Calculated properties

- K2WO4 (Fd-3m, cubic): PBEsol calculated smallest direct gap 4.789 eV
- 3R-TaS2 (R3m), at 2 GPa: r²SCAN+D3(BJ) (remark: without LO-TO splitting) highest Γ-point phonon frequency 415 cm⁻¹; vs experimental value: TaS2 (2H, P63/mmc) at ambient pressure: highest zone-centre phonon = 400 cm⁻¹ (Raman spectroscopy)
- wurtzite ZnTe (P63mc): HSE06@PBE calculated E_g 2.24 eV; vs experimental value: ZnTe (P63mc): band gap = 2.3 eV (nanostructure, micro-photoluminescence of single nanowires at room temperature)
- Mo4FeCoB4 (P4/m, tetragonal), (110) in-plane biaxial strain of -1%: PBE calculated E_g 0.00 eV
- In5GaP6 (Cm, monoclinic): PET-MAD-S 1.6 (machine-learned potential) atomic volume 24.7 Å^3/atom
- Mn2GeMoO7 (Cm, monoclinic), (001) in-plane biaxial strain of -2%: PET-OMat-S (machine-learned potential) elastic strain energy 5.260 meV/atom, average in-plane stress (tensile positive) -3.031 GPa
- post-perovskite MgGeO3 (Cmcm, orthorhombic): PBEsol formation energy from the elements -2.15 eV atom⁻¹; vs experimental value: MgGeO3 (phase not stated): formation enthalpy = -2.5046 eV/atom (298 K)
- Sr2ZrHfO6 (Pmm2, orthorhombic): PBEsol (remark: doubtful) hole effective mass m_h* harmonically averaged over directions 1.509 m₀
- LaAgHf2O6 (P4/mmm, tetragonal): SCAN (remark: doubtful: it includes the strain energy of another functional's geometry) formation energy from the elements -3.29 eV atom⁻¹
- Hf2Ta3Nb2C7 (I4mm, tetragonal): MACE-MPA-0 (machine-learned potential) elastic modulus C44 185.3 GPa
- Rb2MnTe2 (Ibam, orthorhombic): PBE atomic volume 40.9 Å^3/atom; vs experimental value: volume = 39.08 Å³/atom (diffraction)
- W7Nb (P-4m2, tetragonal), -0.8% uniaxial strain parallel to [100]: GFN1-xTB (tight binding) atomic volume 17.3 Å^3/atom
- GeSnCl4, free-standing 2D crystal: HSE03 EA 4.26 eV
- InGa3Te4 (P3m1, trigonal), (0001) in-plane biaxial strain of -2%: PBE+D3(BJ) unit cell dimension a 4.042 Å, cell length c 17.09 Å, mass density 5.730 g/cc, average nearest-neighbour interatomic distance 2.614 Å, minimum first-shell coordination distance d_min of Ga 2.445 Å, distance from gallium to the furthest atom in its first coordination sphere 2.674 Å
- SrPbTi2O6 (I-42m, tetragonal), (001) in-plane biaxial strain of +1%: PBEsol unit cell dimension a 5.573 Å, cell length c 7.781 Å, mass density 6.688 g/cc, average nearest-neighbour interatomic distance 2.105 Å, minimum first-shell coordination distance d_min of Sr 2.684 Å, distance from strontium to the furthest atom in its first coordination sphere 2.855 Å
- Sr3Al2Sn2 (Immm, orthorhombic), (001) in-plane biaxial strain of +1.5%: MACE-MPA-0 (machine-learned potential) atomic volume 32.3 Å^3/atom; vs experimental value: unstrained Sr3Al2Sn2 (Immm): volume = 31.21 Å³/atom (diffraction)